Simulation summary

With r²SCAN, we obtain for the (110) facet of SiTe4Tl2Zn (space group I-42m) a VBM depth below vacuum of 4.65 eV. With r2SCAN+U, we obtain for the (100) facet of Mo2O4Zn (space group Fd-3m) a VBM depth below vacuum of 4.28 eV. Calculations on the (11-20) facet of CaO3Ti (space group R3c) with r²SCAN yield a VBM depth below vacuum of 6.53 eV. With r2SCAN+rVV10, we obtain for the (100) facet of Se4SiZn2 (space group I-4) a VBM depth below vacuum of 5.58 eV. With r2SCAN+rVV10, we obtain for the (0001) surface of TlGe2Te3 (space group P-31m) a VBM depth below vacuum of 3.85 eV. With r²SCAN, we obtain for the (010) facet of AsSbSiZn (space group Cc) a VBM depth below vacuum of 5.10 eV. With r²SCAN, we obtain for the (110) facet of zinc-blende SeZn (space group F-43m) a VBM depth below vacuum of 5.94 eV. In experiments on it, the ionisation energy is 6.82 eV ((110) face). Calculations on the (102) facet of BeMgSe2 (space group I-42d) with r2SCAN+rVV10 yield a VBM depth below vacuum of 6.33 eV. With r2SCAN+rVV10, we obtain for the (100) facet of P3Pd2S (space group C2/c) a VBM depth below vacuum of 5.72 eV. With r²SCAN, we obtain for the (11-1) facet of Ba2PbS6Sc2 (space group C2/c) a VBM depth below vacuum of 4.47 eV. Calculations on the (110) surface of SiTeS (space group I212121) with r2SCAN+rVV10 yield a VBM depth below vacuum of 5.25 eV. With r²SCAN, we obtain for the (310) facet of BeS4Sc2 (space group Fd-3m) a VBM depth below vacuum of 5.47 eV.